DFT results

A neutral Rh-on-Ge antisite defect in YRhAl4Ge2 in R-3m (periodic cell with 32 atoms) was studied in rev-vdW-DF2, where its DOS near EF (about ±0.4 eV) equals 0.317 states/eV per atom. Within MVS, VPt2SSe5 in Cm (remark: doubtful: the gap is so narrow that the bands may be crossed or inverted) is found to have a calculated electronic band gap of 0.12 eV. Within PBEsol, a neutral Ir vacancy in Ir2AuZn3 in Cmmm (supercell size: 24 atoms, reference: pure elements) is found to have a defect formation energy of 0.58 eV. Within LDA, MoIr3Al2 in P4/mmm is found to have a DOS near EF (about ±0.2 eV) of 0.317 states/eV per atom. As replacing C in B6C in R-3m (1 out of 8) was studied in PBEsol, where its DOS near EF (about ±0.4 eV) equals 0.165 states/eV per atom. NbCu2Ga in P4/mmm was studied in HSE06, where its DOS near EF (about ±0.4 eV) equals 0.365 states/eV per atom. A neutral Ga vacancy (site 2 of 2) in Ga2AlN3 in P31m (36-atom cell) was studied in DD-r²SCANH, where its calculated largest energy gap near the Fermi level equals 1.740 eV, its calculated energy of the lowest unoccupied state relative to the highest occupied state equals 1.259 eV, its total magnetic moment per cell equals 3 μB and its largest local spin magnetic moment μ_spin equals 0.626 μB. As measured, Ga2AlN3 (alloy, P63mc) has a band gap of 4.09 eV (film, photoluminescence peak). Cl replacing S in Cu2Al2STe3 in C2 (1 out of 4) was studied in HSE06 (remark: doubtful), where its total magnetic moment per cell equals 0.500 μB and its largest local spin magnetic moment μ_spin equals 0.060 μB. Within r2SCAN, a neutral In vacancy (site 5 of 6) in In6GaTe4Se3 in Cm (periodic cell with 42 atoms) is found to have an average nearest-neighbor outward relaxation at the defect site of 0.078 Å and a maximum displacement of a host atom from its unrelaxed position of 0.226 Å. Within r2SCAN, Gd substituting for Ti in LiNbO3-type ZnTiO3 in R3c (1 in 8) is found to have a calculated largest energy gap near the Fermi level of 3.147 eV and a calculated energy of the lowest unoccupied state relative to the highest occupied state of 0.000 eV. Measurements on undoped ZnTiO3 (R-3) find a band gap of 3.06 eV. HfNb4C3 in P63/mmc was studied in HSE06, where its DOS near EF (about ±0.4 eV) equals 0.394 states/eV per atom. Within PBEsol+SOC, an ultrathin sheet of Mg2VI6 in P-31m (1-layer) is found to have a total magnetic moment per atom of 0.33 μ_B/atom. Within r2SCAN, Ga4AlN2As3 in Cm is found to have a unit-cell edge length a of 6.407 Å, a lattice constant b of 3.692 Å, a lattice constant c of 15.32 Å, a crystallographic density Dx of 5.171 g/cm3, a mean nearest-neighbour (NN) spacing of 2.146 Å and an As–neighbour distance averaged over the 4 closest atoms of 2.374 Å. Bi replacing Sn (next to 2 Ge and 2 Sn) in Sn2GeSi in I212121 (1 out of 16) was studied in BLYP (remark: doubtful: it includes the strain energy of another functional's geometry), where its ΔE_sub equals 0.29 eV. a BaCaSb(100) slab in P4/nmm (film thickness 9.9 Å) was studied in r2SCAN (remark: doubtful), where its slab thickness between the outermost nuclei equals 8.507 Å. A sheet of PbMn2Br6 in C2/m (1 layer) was studied in HSE06+D3(BJ), where its calculated electronic band gap equals 4.16 eV. a L12 Fe3Ni(111) slab (film thickness 8.0 Å) was studied in PBEsol, where its DOS near EF (about ±0.2 eV) equals 1.329 states/eV per atom, its spin polarisation in the vicinity of the Fermi level equals -19.38 % and its largest local spin magnetic moment μ_spin equals 2.600 μB. a CsKPdH2(110) slab in I4mm (film thickness 12.0 Å) was studied in HLE17, where its ionisation energy equals 3.47 eV. Within PBEsol+DMFT, L12-ordered Fe3Pt is found to have a long-time d-shell moment in the paramagnet (maximum over sites) of 2.274 μB and an instantaneous d-shell moment (maximum over sites) of 2.642 μB. Within r2SCAN, a Cu2HfS3(010) slab in P21/m (film thickness 5.5 Å) is found to have a calculated min. direct gap of 0.367 eV. The (100) surface of BaMnCoP2 in I-4m2 (7.6 Å film) was studied in optB88-vdW, where its DOS near EF (about ±0.2 eV) equals 0.618 states/eV per atom, its spin polarisation in the vicinity of the Fermi level equals -31.16 % and its largest local spin magnetic moment μ_spin equals 3.225 μB. Within HSE06, a neutral Al-on-In antisite in Mg9In2Al in P4/mmm (48-atom cell, from the pure elements) (remark: doubtful: it includes the strain energy of another functional's geometry) is found to have a defect formation energy of 0.42 eV. Within r2SCAN, a neutral Cu-on-Mg antisite defect (6-fold site) in Mg2Co3CuO8 in R3m (periodic cell with 28 atoms) is found to have a total magnetic moment per cell of 5 μB and a largest local spin magnetic moment μ_spin of 0.897 μB. Within r2SCAN, a neutral Pt vacancy (next to 6 Co, 2 Ni and 4 Pt) in Co5Pt6Ni in Immm (periodic cell with 36 atoms) is found to have an average nearest-neighbor outward relaxation at the defect site of -0.060 Å and a maximum displacement of a host atom from its unrelaxed position of 0.076 Å.